How well do first-principles methods describe Co(NH3)3(CN)3 (R-3)?

Volume: calculated: r2SCAN+rVV10 9.27 Å³/atom | experiment: 9.75 Å³/atom (diffraction)